Simulation summary

1. TiCuAl (Imma): DFT (PBEsol) ΔHf -0.3 eV per atom
2. Sr6TaO8 (Fm-3m), neutral oxygen-site vacancy (VO), oxygen-rich environment: DFT (r2SCAN) E_form 6.5 eV
3. TiNb2C2 (C2/c), (10-1) surface plane: the study of adsorption in HSE06 (starting from r²SCAN's structures) HSE06-calculated hydrogen adsorption energy ΔE_H -0.97 eV, HSE06-calculated chlorine adsorption energy ΔE_Cl -2.59 eV, difference in adsorption energies (H minus Cl) at the HSE06 level 1.62 eV
4. Sr2RuNbO6 (P21/c), (112) surface plane: DFT (r2SCAN) surface energy 1.4 J m-2
5. RbMo3Se3 (P63/m): DFT (r2SCAN) crystal density 5.87 g/cc, energy above the lowest-energy combination of other phases -83 meV/atom, cohesive energy 4.46 eV per atom
6. Rb2HgSiSe4 (I-42m): DFT (r2SCAN) theoretical VBM–CBM gap 2.3 eV
7. Zn2Sn2As3P (C2), (11-1) surface plane: DFT (r2SCAN) surface energy 0.7 J m-2
8. Pd4Au3Pb (I4/mmm), (001) surface plane: the study of adsorption in the RPA (on RPBE's orbitals and structures) E(top) − E(best other site) for H in the RPA 0.66 eV
9. Ag2CdGeTe2Se2 (C2): hybrid DFT (HSE06) theoretical minimum direct energy gap 0.95 eV, theoretical Eg (with SOC) 0.78 eV
10. barium dititanate (C2): DFT (r2SCAN) crystal density 5.09 g/cc, energy above the lowest-energy combination of other phases 5 meV/atom, cohesive energy 6.58 eV per atom; vs experiment: density 5.2 g/cm³ (monoclinic, single crystal)
11. IrW7Se16 (Amm2): r²SCAN+rVV10 cell volume per atom 21 Å3/atom
12. Cu2Ga2Se3S (C2): DD-RSH-CAM with spin-orbit coupling theoretical difference between the lowest direct and fundamental band gaps (E_dir − Eg) in DD-RSH-CAM 0.00 eV
13. NaAlTe2 (I4/mcm): derived from HSE06, and from the study of doping limits (r²SCAN+rVV10, against HSE06's band edges) energy difference between the n-type and p-type doping limits 1.72 eV
14. CuAlTeS (Cc): DFT (r2SCAN) cell volume per atom 22 Å3/atom
15. BeCdGe2As4 (I-4): DD-RSH-CAM with spin-orbit coupling theoretical VBM–CBM gap 0.9 eV
16. Hf4Fe4Ge7 (I4/mmm): DFT (r2SCAN) largest atomic magnetic moment 2.24 μ_B, Js 0.00 T, unsigned degree of spin polarisation at EF 0.00 %, magnetic energy difference ΔE = E_other − EFM (lowest-energy other order) -53 meV per magnetic atom
17. La32ON31 (Pm-3m), no spin: DFT (r2SCAN) crystal density 6.83 g/cc, cohesive energy 5.91 eV per atom, DOS at EF 0.08 per eV per atom
18. alpha-sodium manganese dioxide: r²SCAN+U largest atomic magnetic moment 3.32 μ_B, Js 0.00 T, magnetic energy difference ΔE = E_other − EFM (lowest-energy other order) -48 meV per magnetic atom; vs experiment: ordered moment 2.92 μB (for Mn, neutron powder diffraction)
19. La3CuGeSe7 (P63): the study of doping limits (r²SCAN+rVV10, against HSE06's band edges) n-type doping limit (E_CBM − EF) 0.449 eV, p-type doping limit relative to the valence band maximum -0.07 eV
20. W2Fe3Si (P63/mmc): DFT (r2SCAN) cell volume per atom 13 Å3/atom
21. Sr4AlTaO8 (Cmmm), (010) surface: DFT (r2SCAN) surface energy 0.8 J m-2
22. pirquitasite (silver zinc tin sulfide) (I-4): hybrid DFT (HSE06) magnetization M 0.0 μ_B/atom
23. Li18Ta17ReO36 (Cm): DFT (r2SCAN) magnetization M 0.0 μ_B/atom
24. Nb2VSe4 (C2/m), (20-1) surface plane: r²SCAN+rVV10 surface energy 0.5 J m-2